Simulation summary

Crystal & Space group & Case & Functional & Remark & Result & experiment \\
\hline
AlSc2N3 & P2/m & - & HSEsol & - & calculated Eg (direct) 1.334 eV & - \\
double perovskite strontium aluminum tantalate & - & +1.2% axial strain in the [001] direction & GGA-PBEsol & without LO-TO splitting & ω_max(Γ) 853 cm⁻¹ & - \\
strontium monosilicide & Pnma & - & r2SCAN+rVV10 & - & electronic DOS in a window of about ±0.2 eV centered on the Fermi energy 0.254 states/eV per atom & - \\
Pd3AuW2 & Pmm2 & - & EAM (force field) & - & lowest optical-branch frequency at the BZ center (negative for an imaginary mode) 10.38 cm⁻¹ & - \\
SnSr2BaN & P4/mmm & - & MACE-MPA-0 (machine-learned potential) & - & C44 21.58 GPa; Poisson's ratio (Hill) 0.210; polycrystalline longitudinal sound velocity 3.661 km/s; polycrystalline transverse sound velocity 2.219 km/s; θD from the mean sound velocity 230.2 K & - \\
Sr2Ba2AsSbBr2 & P2/m & - & GGA-PBEsol & without LO-TO splitting & ω_max(Γ) 143 cm⁻¹ & - \\
La2MgSiO6 & I4/m & biaxial ε∥ = -1.2%, (001) plane & r²SCAN & - & volume per atom 10.9 A^3/atom & - \\
AlGa4As2Sb3 & Imm2 & - & HSE & - & electron band mass 0.06 m_e & - \\
InZn2Ca & P4/mmm & - & GGA-PBEsol & - & enthalpy of formation -0.15 eV per atom & - \\
Ga2InB2As5 & R3m & - & GGA-PBEsol & - & C44 42.67 GPa; Poisson's ratio (Hill) 0.263; theoretical Vickers hardness (Hv, empirical model) 6.650 GPa; polycrystalline longitudinal sound velocity 5.020 km/s; polycrystalline transverse sound velocity 2.848 km/s; θD from the mean sound velocity 347.9 K & - \\
wurtzite magnesium selenide & - & biaxial ε∥ = +1.2%, (11-20) plane & GGA-PBEsol & - & lowest optical-branch frequency at the BZ center (negative for an imaginary mode) 53.30 cm⁻¹; directionally averaged lattice thermal conductivity κL at room temperature 17.25 W/m·K; basal-plane (⊥ c) lattice thermal conductivity at room temperature 16.41 W/m·K; κL along the c axis at room temperature 18.94 W/m·K; direction-averaged lattice contribution to the thermal conductivity at room temperature with every element isotopically pure 18.51 W/m·K & - \\
Co2GaGe2 & P-3m1 & - & HSE & - & volume per atom 13.3 A^3/atom & - \\
ordered PbGe0.5Sn0.5 & P3m1 & - & HSE & - & volume per atom 35.0 A^3/atom & - \\
rutile tin dioxide & - & - & PET-OMAD-S (machine-learned potential) & - & volume per atom 12.2 A^3/atom & volume = 11.91 Å³/atom (diffraction) \\
Ag2Al7 & P-31m & - & EAM (force field) & - & Voigt–Reuss–Hill shear modulus 27.49 GPa; aggregate Young's modulus Y (VRH) 75.18 GPa; C11 134.5 GPa; C12 77.03 GPa; C13 72.29 GPa; C33 138.0 GPa & - \\
Tl2CaO2 & R-3m & - & HSEsol & - & calculated Eg (direct) 2.302 eV & - \\